Computed values

Compound, Symmetry, Case, Functional, Remark, Result, observed
Cu₂Mg₂Ba₃As₄, P3̄m1, -, HISS, -, cell volume per atom 25.9 Å^3/atom, -
Ba2LuBiO6, Fm-3m, -, PBEsol, doubtful: two programs disagree under PBEsol; without LO-TO splitting, highest Γ-point phonon frequency 697 cm-1, -
Pd₂LaSr, P4/mmm, -, r2SCAN, doubtful, mean Fermi speed 5.169 10⁵ m/s, -
AlGa₂As₃, I4̄m2, -, PET-OMat-S+D3(BJ) (machine-learned potential), -, cell volume per atom 22.9 Å^3/atom, -
NbWRhAl, P4mm, -, PET-MAD-S 1.6 (machine-learned potential), -, ΔEf -0.33 eV per atom, -
antiperovskite SnCa₃O, -, uniaxially strained by -3% along [111], rev-vdW-DF2, -, cell volume per atom 21.9 Å^3/atom, unstrained SnCa3O (Pm-3m): volume 22.59 Å³/atom (diffraction)
TiZr₂S₂Se₄, C2/m, -, rVV10, -, bulk modulus K 37 GPa, -
InCsBr₂, R3̄m, "biaxial ε∥ = +0.75%, (0001) plane", r2SCAN, -, a 4.992 Å; c 23.64 Å; D_calc 3.979 g/cm³; mean nearest-neighbour distance 3.436 Å; shortest bond length from In to its first coordination sphere 3.377 Å; maximum first-shell bond length around indium 3.377 Å, -
NiFePt₂Ca₄N₂, I4/mmm, "biaxial ε∥ = -0.8%, (001) plane", MACE-MPA-0 (machine-learned potential), -, strain energy Es 1.301 meV/atom; mean in-plane normal stress in the tension-positive convention -1.489 GPa, -
ScTiCu2, Pmma, -, r2SCAN, -, net magnetization 0.11 Bohr magnetons per atom, -
Ru₂LaSiAs, I4mm, at p = 6 GPa, LDA, -, theoretical band gap Eg 0.00 eV, -
GaAl₃YSr, R3m, -, PBEsol, -, cell volume per atom 20.9 Å^3/atom, -
ZrV4W, F-43m, on the lattice of TiV4W, PBEsol, -, λep 1.531; electron mean free path (EMFP) at 300 K 1.808 nm, -
B1 PbTe, -, -, HSE06, without LO-TO splitting, highest Γ-point phonon frequency 21 cm-1, "highest zone-centre phonon 18 cm⁻¹ (rock salt, 5 K, optical spectroscopy)"
GaMg₂, P6₃/mmc, -, PET-MAD-S 1.6 (machine-learned potential), -, ΔEf -0.05 eV per atom, "GaMg2 (P-62c): formation enthalpy -0.0941 eV/atom (derived from measured fusion and liquid mixing enthalpies, fusion and mixing calorimetry)"
NiAs-type CuSn, P6₃/mmc, -, PET-OMat-S (machine-learned potential), -, cell volume per atom 19.4 Å^3/atom, volume 19.33 Å³/atom (diffraction)
ordered Mg₀.₂₅Zn₀.₂₅Cd₀.₅Te, Cm, -, LDA, -, cell volume per atom 30.9 Å^3/atom, -
CsCl-type RhIn, Pm-3m, "-3% biaxial strain in the (001) plane, other dimensions held", BEEF-vdW, -, lowest zone-center optical phonon frequency (negative if imaginary) 188.2 cm-1, -
Sn₆SiO₈, F4̄3m, strained +1.12% in shear between [110] and [001], r2SCAN, -, mean nearest-neighbour distance 1.933 Å; shortest bond length from O to its first coordination sphere 1.633 Å; maximum first-shell bond length around oxygen 2.099 Å, -
Pt₂PdBaO₆, Cmmm, -, HSE06, -, ΔEf -0.95 eV per atom, -
Zn₃Mo, P4/mmm, -, PBEsol+DMFT, -, largest long-lived d-shell local moment in the paramagnetic state 0.136 Bohr magnetons; largest equal-time local magnetic moment of any d shell 1.731 Bohr magnetons; m*/m_band 1.085, -
AlGaInSb₃, Pmm2, -, PBEsol+D3(BJ), doubtful: it includes the strain energy of another functional's geometry, ΔEf 0.00 eV per atom, -
Nb2NiAl8, P4/mmm, -, HSEsol, -, density of electronic states g(E) within roughly 0.4 eV on either side of the Fermi level 0.397 states/eV per atom, -
Ga₂S₂Se, Imm2, -, r2SCAN, -, Hill shear modulus 20.90 GPa; polycrystalline Young's modulus (Hill) 52.67 GPa; isotropic Poisson ratio (VRH) 0.260; aggregate compressional wave velocity VP 3.963 km s⁻¹; isotropic aggregate VS 2.258 km s⁻¹, -
VZr₂N, Immm, -, PET-MAD-S 1.6 (machine-learned potential), -, ΔEf -0.85 eV per atom, -
ordered ZnGe₀.₅Si₀.₅Sb₀.₅P₁.₅, P1, -, r2SCAN, -, hole conductivity effective mass (directional harmonic mean) 0.215 m_0, -
Al₂SrO₄, Pnma, at p = 2.5 GPa, r2SCAN, -, theoretical smallest valence-to-conduction band gap at the same k-point 5.194 eV, Al2SrO4 (P21) at ambient pressure: band gap 6.5 eV
ordered CuTa₀.₇₅Nb₀.₂₅O₃, C2, -, PBEsol, -, static k value 14.5, -
PbNaSb, P4/nmm, -, LDA, -, density of electronic states g(E) within roughly 0.2 eV on either side of the Fermi level 0.197 states/eV per atom, -
Sn₃AuSr, I4mm, -, PET-OMAD-S (machine-learned potential), without LO-TO splitting, highest Γ-point phonon frequency 171 cm-1, -
Sn₇Ge₆PbSi₂, Pm, -, SevenNet-l3i5 (machine-learned potential), -, isotropic aggregate VS 1.670 km s⁻¹; Debye temperature (elastic) 181.8 K, -
Ni₂NbSi₃, Cm, -, HSE06, -, density of electronic states g(E) within roughly 0.4 eV on either side of the Fermi level 0.296 states/eV per atom, -